Calculated properties

lithium indium diselenide (LiInSe2) (I4/mcm) by r²SCAN => hole conductivity effective mass (directional harmonic mean) 0.608 mₑ
KInP2Te7 (C2) by PBEsol => cell volume per atom 34 Å³/atom
silica (SiO2) (C2) by PBE => cell volume per atom 17 Å³/atom [experimental value: SiO2 (P3121): volume 12.58 Å³/atom (diffraction)]
γ-lithium beryllium silicate, -1.5% (001) biaxial strain by SevenNet-0 (machine-learned potential) => strain energy 1.908 meV per atom, mean biaxial stress (tension positive) -2.178 GPa
SnGeSe4 (P21/c), +0.8% uniaxial strain along [010] by PBEsol => a 6.766 Å, unit-cell edge length b 6.702 Å, unit-cell edge length c 6.876 Å, density 5.430 g/cm3, average distance from each atom to its closest neighbor 2.562 Å, smallest first-neighbour distance of germanium 2.774 Å
TaCrMo2N4 (P-6m2), -0.75% [11-20] uniaxial strain by LDA => electronic DOS in a window of about ±0.2 eV centered on the Fermi energy 0.457 states/eV per atom
LaYAl2O6 (R32), -3% uniaxial strain along [0001] by PBE => cell volume per atom 11 Å³/atom
SnWO5 (Pm) by CHGNet 0.3.0 (machine-learned potential) (remark: without LO-TO splitting) => top zone-centre optical mode 847 cm⁻¹
BaSrNiWO6 (F-43m), +1.6% [001] uniaxial strain by HSE06 => maximum local spin moment 1.746 μ_B
Al9PtNi2 (P4/mmm) by PET-OMat-S (machine-learned potential) => C44 21.75 GPa, Poisson's ratio (Voigt–Reuss–Hill average) 0.374, longitudinal wave velocity of the polycrystalline aggregate 5.498 km s⁻¹, vt (polycrystal) 2.469 km s⁻¹, Debye temperature from elastic constants 341.2 K
LaAgOSe (I41md) by SevenNet-0 (machine-learned potential) => minimum optical phonon frequency ω_min at the Γ point (imaginary modes negative) -71.77 cm⁻¹
Fe2PtNi (Pmm2) by PET-OMat-S (machine-learned potential) => cell volume per atom 13 Å³/atom
alpha-tin monoxide (P4/nmm), +3.6% (001) biaxial strain by PBE+D3 (remark: without LO-TO splitting) => top zone-centre optical mode 367 cm⁻¹
CoVSi2 (P21) by MACE-MPA-0 (machine-learned potential) (remark: without LO-TO splitting) => top zone-centre optical mode 433 cm⁻¹
WMoO6, sheet by HSE06 (remark: doubtful) => EA 7.3 eV
Ti8NiCu3 (P4/mmm) by PBE => enthalpy of formation -0.2 eV atom⁻¹